Compound & Symmetry & Case & experiment & Theory & Remark & Result \\
\hline
ordered Hf$_{0.5}$Zr$_{1.5}$N$_{2}$Se & No. 8 & - & - & HSE06 & - & energy of formation -1.8 eV/atom \\
MgGeAs2 & I-42d & - & - & OFR2 & - & volume 24 Å³/atom \\
fluorite CdF$_{2}$ & - & -1.5% axial strain in the [111] direction & unstrained CdF2 (Fm-3m): volume = 13.03 Å³/atom (diffraction) & PBEsol+D3 & - & volume 13 Å³/atom \\
ScLa$_{2}$Zn$_{3}$ & No. 123 & - & - & HSE06 & - & energy of formation -0.3 eV/atom \\
Y$_{2}$Zn$_{3}$Al & No. 8 & - & - & HSE06 & - & energy of formation -0.5 eV/atom \\
Pb$_{2}$AlTaO$_{6}$ & No. 225 & - & - & PBEsol & - & volume 12 Å³/atom \\
GeSi2 & I41/amd & - & - & r2SCAN & - & lattice constant a 3.896 Å; lattice constant c 16.50 Å; density 3.416 g/cm³; mean distance to the nearest neighbour 2.372 Å; shortest distance from Si to its first shell of neighbours 2.360 Å; longest distance from Si to its first shell of neighbours 2.397 Å \\
Mo & Im-3m & +1% uniaxial strain along [110] & unstrained Mo (Im-3m): volume = 15.59 Å³/atom (diffraction) & r2SCAN & - & volume 16 Å³/atom \\
ordered Ta$_{0.5}$Nb$_{0.5}$ & No. 11 & - & - & PBEsol & - & bulk modulus 196 GPa \\
Ti$_{2}$Mo & No. 12 & - & - & vdW-DF-cx & - & density of states within about 0.2 eV of the Fermi level 1.427 states/eV per atom; mean Fermi velocity 2.713 10⁵ m/s \\
ordered ZnSe$_{0.4}$Te$_{0.6}$ & No. 160 & - & - & Stillinger-Weber (force field) & - & elastic constant C44 22.98 GPa; Poisson's ratio (Hill average) 0.323; longitudinal speed of sound in a polycrystal 4.403 km/s; transverse speed of sound in a polycrystal 2.253 km/s; elastic Debye temperature 253.4 K \\
ZrIrAuAl & No. 216 & - & - & mBEEF & - & volume 17 Å³/atom \\
Zn3WN4 & I-42m & - & - & PBEsol & - & lowest optical phonon at the zone centre (negative if imaginary) 141.0 cm⁻¹; mean lattice thermal conductivity at 300 K 41.68 W/(m K); lattice thermal conductivity across the c axis at 300 K 41.41 W/(m K); mean lattice thermal conductivity at 300 K with a single isotope of each element 47.02 W/(m K) \\
Cs$_{2}$CaI$_{4}$ & No. 139 & (001) plane strained biaxially by +0.8% & - & r2SCAN & - & calculated band gap 4.2 eV \\
ordered Cs$_{0.5}$Rb$_{0.5}$NaZr$_{0.5}$Ti$_{0.5}$O$_{3}$ & No. 38 & - & - & PBE0-1/3+SOC & - & calculated band gap 6.9 eV \\
HfCu3S4 & P-43m & - & - & PBEsol & doubtful: the average over energy may be far from the value at the Fermi level itself, and can even change the other way & density of states within about 0.2 eV of the Fermi level 0.955 states/eV per atom \\
Pt8Ag & I4/mmm & - & - & PET-OMat-S (machine-learned potential) & - & energy of formation 0.0 eV/atom \\
Sc$_{2}$Se & No. 164 & - & - & HSE06 & doubtful: it includes the strain energy of another functional's geometry & energy of formation -1.1 eV/atom \\
BaRhIrAl$_{2}$ & No. 119 & lattice parameters set to BaRhIrSn$_{2}$ values & - & LDA & - & density of states within about 0.2 eV of the Fermi level 0.412 states/eV per atom \\
CaLa$_{2}$O$_{4}$ & No. 227 & - & - & r2SCAN+D3(BJ) & - & hole mass (harmonic mean over directions) 2.381 m_e \\
Pb3Ge2Si & P3m1 & - & - & PET-OMat-S (machine-learned potential) & - & volume 33 Å³/atom \\
TiNbAu & No. 129 & +0.8% axial strain in the [100] direction & - & r2SCAN & - & lattice constant c 9.242 Å; density 10.82 g/cm³; mean distance to the nearest neighbour 2.764 Å; shortest distance from Nb to its first shell of neighbours 2.799 Å; longest distance from Nb to its first shell of neighbours 3.365 Å; mean transverse strain -0.281 % \\
Sc$_{6}$InBi$_{2}$S$_{3}$ & No. 12 & - & - & MACE-MPA-0 (machine-learned potential) & without LO-TO splitting & top optical phonon 327 cm-1 \\
ordered SrS$_{0.25}$Se$_{0.75}$ & No. 123 & - & - & MS-PBEl & - & volume 31 Å³/atom \\
Rb2HOBr & P21/m & -1% uniaxial strain along [001] & - & PBEsol+D3(BJ) & - & calculated band gap 3.4 eV \\
SrZrTeO6 & P312 & - & - & r2SCAN & - & energy of formation -2.5 eV/atom \\
Mg2Y2LuIn & P-3m1 & - & - & LDA & - & energy of formation -0.3 eV/atom \\
CsLiSnBr$_{4}$Cl$_{2}$ & No. 5 & (001) plane strained biaxially by -3% & - & HSE06 & - & longest distance from Br to its first shell of neighbours 2.746 Å; strain normal to the (001) plane 2.579 % \\
AlGa$_{2}$SbO$_{7}$ & No. 8 & - & - & optB88-vdW & - & calculated band gap 2.0 eV \\
BeZn$_{3}$Se$_{3}$Te & No. 25 & - & - & r2SCAN & without LO-TO splitting & top optical phonon 487 cm-1 \\
Na$_{2}$LiCe$_{3}$S$_{6}$ & No. 12 & - & - & PBEsol & - & density 4.038 g/cm³; mean distance to the nearest neighbour 2.810 Å; lattice constant a 7.029 Å; lattice constant b 12.17 Å; lattice constant c 6.816 Å; β of the conventional cell 110.1 ° \\
CuBiW$_{2}$O$_{8}$ & No. 1 & (001) plane strained biaxially by +1% & - & PBEsol & - & static permittivity 41 \\